Q: What does PBEsol give for beta-tin Si?
A: The cell length a is 4.780 Å and the cell length c is 2.632 Å.

Q: What does PBE give for a Sn-on-In substitution in InHF₂ (P4/mmm, #123) (sublattice concentration 1/8)?
A: The cell length a is 4.266 Å, the cell length c is 3.742 Å, the average of the 2 shortest interatomic distances from the doping site is 1.789 Å and the relative change in volume per atom is 1.869 %.

In the lab, PdF2 (P42/mnm) shows a = 4.931, c = 3.367 Å (rutile) and a density of 5.76 g/cm³ (tetragonal, 298 K).
Q: What does PBEsol give for tetragonal PdF₂?
A: The cell length a is 4.828 Å, the cell length c is 3.465 Å, the density is 5.939 g/cm³, the mean nearest-neighbour (NN) spacing is 2.088 Å and the minimum atomic pair distance r_min is 2.088 Å.

Q: What does PBE give for Pb substituting for Tl in Tl2PdCl4 (P4/mmm) (1 in 8)?
A: The cell length a is 7.185 Å, the cell length c is 4.263 Å, the average of the 8 shortest interatomic distances from the doping site is 3.084 Å and the relative change in volume per atom is -3.359 %.

Task: estimate the PBE result for Ge substituting for Al in In2AlAsSb2 (Imm2) (under -4.5% of biaxial strain in the (001) plane ({001} on the underlying tetragonal axes), 1 in 5).
Answer: cell length a 4.270 Å, b 4.308 Å, cell length c 20.02 Å, average of the 4 shortest interatomic distances from the doping site 2.638 Å and relative change in volume per atom 0.552 %

Task: estimate the LDA result for a Si-on-As substitution in CuAu-ordered Ga₀.₅Al₀.₅As (sublattice concentration 1/16).
Answer: cell length a 3.987 Å, cell length c 5.629 Å, average of the 4 shortest interatomic distances from the doping site 2.392 Å and relative change in volume per atom 0.031 %

Task: estimate the LDA result for ordered CdSe₀.₅Te₀.₅ (P3m1, #156).
Answer: cell length a 4.395 Å, cell length c 7.203 Å, density 5.945 g/cm³, mean nearest-neighbour (NN) spacing 2.651 Å and minimum atomic pair distance r_min 2.604 Å

Task: estimate the PBEsol result for ordered Sn₀.₅Si₀.₅O₂ (Cmmm, #65) (+2% biaxial strain in the (001) plane, {001} in the parent tetragonal cell).
Answer: cell length a 6.400 Å, b 6.564 Å and cell length c 2.920 Å

Q: What does PBEsol give for ordered Ge₀.₂₅Si₀.₇₅ (P3m1, #156)?
A: The cell length a is 3.871 Å, the cell length c is 6.395 Å, the density is 3.140 g/cm³, the mean nearest-neighbour (NN) spacing is 2.371 Å and the minimum interatomic distance excluding H atoms is 2.365 Å.

Task: estimate the r2SCAN result for a P-on-C substitution (next to 3 Ti and 3 Zr) in ZrTi₂C₃ (P3̄m1, #164) (sublattice concentration 1/12).
Answer: cell length a 3.202 Å, cell length c 7.803 Å, average of the 6 shortest interatomic distances from the doping site 2.394 Å and relative change in volume per atom 3.811 %

Q: What does PBEsol give for a Co-on-Si substitution (site 3 of 5) in SnSi₅ (P3m1, #156) (sublattice concentration 1/20)?
A: The cell length a is 3.943 Å, the cell length c is 9.631 Å, the average of the 4 shortest interatomic distances from the doping site is 2.184 Å and the relative change in volume per atom is -2.572 %.

Q: What does r2SCAN give for W substituting for Nb (site 2 of 3) in TaNb3V2N6 (P3m1) (16.7% W)?
A: The cell length a is 2.885 Å, the cell length c is 16.79 Å, the average of the 6 shortest interatomic distances from the doping site is 2.168 Å and the relative change in volume per atom is -0.520 %.

Task: estimate the PBE+D3(BJ) result for a Cl-on-O substitution in SnO (Pmn2₁, #31) (sublattice concentration 1/16).
Answer: cell length a 3.379 Å, b 5.789 Å, cell length c 3.964 Å, average of the 3 shortest interatomic distances from the doping site 2.809 Å and relative change in volume per atom 3.568 %

Task: estimate the r2SCAN result for W substituting for Zr in D023 ZrAl3 (I4/mmm) (25% W).
Answer: cell length a 3.953 Å, cell length c 16.94 Å, average of the 12 shortest interatomic distances from the doping site 2.836 Å and relative change in volume per atom -4.022 %

Q: What does PBEsol give for Ti5S8 (C2/m)?
A: The cell length a is 11.45 Å, the b is 6.733 Å and the cell length c is 8.130 Å.

Q: What does PBEsol give for a Ge-on-Al substitution (site 2 of 2) in YSc₂AlN₄ (C2, #5) (x_Ge = 16.7%) (remark: doubtful: the cells may differ in a second way, such as a distortion that only some of them made, so their differences needn't come from the stated change)?
A: The cell length a is 6.310 Å, the b is 12.62 Å, the cell length c is 5.558 Å and the relative change in volume per atom is 0.263 %.

Q: What does PBE+D3(BJ) give for a Si-on-P substitution in SbPO₄ (P2₁/m, #11) (sublattice concentration 1/4)?
A: The cell length a is 4.745 Å, the b is 6.819 Å, the cell length c is 4.993 Å, the average of the 4 shortest interatomic distances from the doping site is 1.646 Å and the relative change in volume per atom is -1.369 %.

As measured, WP (Pnma) has a = 5.732, b = 3.249, c = 6.225 Å (single crystal, 120 K, single-crystal XRD, on the paper's own axes) and a density of 12.3 g/cm³ (MnP-type).
Q: What does PBEsol give for MnP-type WP (Pnma)?
A: The cell length a is 5.691 Å, the b is 3.226 Å, the cell length c is 6.220 Å, the density is 12.50 g/cm³, the mean nearest-neighbour (NN) spacing is 2.457 Å and the minimum atomic pair distance r_min is 2.457 Å.

Task: estimate the PBEsol result for NaLiAl₂Se₄ (C222₁, #20).
Answer: cell length a 9.136 Å, b 9.609 Å and cell length c 9.165 Å

Q: What does PBE give for Zn substituting for Li in LiAlO2 (P41212) (25% Zn)?
A: The cell length a is 5.326 Å, the cell length c is 6.446 Å, the average of the 4 shortest interatomic distances from the doping site is 2.183 Å and the relative change in volume per atom is 6.112 %.

Task: estimate the r2SCAN result for a Ba-on-Sr substitution in SrSi₂ (P4₁32, #213) (sublattice concentration 1/16).
Answer: cell length a 6.554 Å, average of the 8 shortest interatomic distances from the doping site 3.329 Å and relative change in volume per atom 0.581 %

Experiment gives TiNI (Pmmn) a = 3.515, b = 3.941, c = 8.955 Å (diffraction, on the paper's own axes).
Q: What does PBE+D3(BJ) give for α-TiNI (Pmmn)?
A: The cell length a is 3.506 Å, the b is 3.945 Å, the cell length c is 8.861 Å, the density is 5.116 g/cm³, the mean nearest-neighbour (NN) spacing is 2.273 Å and the average interlayer spacing is 8.861 Å.

Task: estimate the PBEsol result for Sb substituting for Te in α-GeTe (R3m) (under +1% of biaxial strain in the (0001) plane, 1 in 16).
Answer: cell length a 4.197 Å, cell length c 10.23 Å, average of the 6 shortest interatomic distances from the doping site 2.895 Å and relative change in volume per atom -1.173 %

Q: What does r2SCAN give for Ga substituting for Al (next to 9 Al and 5 Ru) in Ru2Al3 (I4/mmm) (1 in 27)?
A: The cell length a is 3.076 Å, the cell length c is 14.29 Å, the average of the 14 shortest interatomic distances from the doping site is 2.774 Å and the relative change in volume per atom is 0.027 %.

Q: What does PBE give for AgFeC₂O₆ (R3̄, #148) (remark: not the ground state)?
A: The cell length a is 4.842 Å and the cell length c is 16.67 Å.

Task: estimate the PBE result for an Al-on-Zn substitution in CaZn₂Sb₂ (P3̄m1, #164) (sublattice concentration 1/12).
Answer: cell length a 4.524 Å, cell length c 7.415 Å, average of the 4 shortest interatomic distances from the doping site 2.727 Å and relative change in volume per atom 0.419 %

Measurements on RuSi (P213) find a = 4.701 Å (powder) and a density of 8.3 g/cm³ (cubic, T^4).
Q: What does PBE give for B20 RuSi?
A: The cell length a is 4.734 Å, the density is 8.085 g/cm³, the mean nearest-neighbour (NN) spacing is 2.392 Å and the minimum atomic pair distance r_min is 2.392 Å.

Q: What does PBE+D3(BJ) give for ordered GaSe₀.₅S₀.₅ (R3m, #160)?
A: The cell length a is 3.694 Å, the cell length c is 23.41 Å, the density is 4.512 g/cm³, the mean nearest-neighbour (NN) spacing is 2.418 Å and the average interlayer spacing is 7.802 Å.

Task: estimate the PBE result for PbAl₂SnO₆ (R3, #146).
Answer: cell length a 5.315 Å and cell length c 13.84 Å

Experimentally, CdS (P63mc) has a = 5.83 Å.
Q: What does PBE give for wurtzite CdS (P63mc)?
A: The cell length a is 4.194 Å and the cell length c is 6.825 Å.

Q: What does PBE give for ordered Sn₀.₂Si₀.₈C (Imm2, #44)?
A: The cell length a is 3.184 Å, the b is 16.00 Å and the cell length c is 4.514 Å.

In the lab, Cd (P63/mmc) shows a = 2.97, c = 5.61 Å (hcp, 298 K) and a density of 8.65 g/cm³ (hexagonal, 298 K).
Task: estimate the PBEsol result for hcp Cd (P6₃/mmc, #194).
Answer: cell length a 2.968 Å, cell length c 5.494 Å, density 8.906 g/cm³, mean nearest-neighbour (NN) spacing 2.968 Å and mean bond length at the Cd site for 12-fold coordination 3.103 Å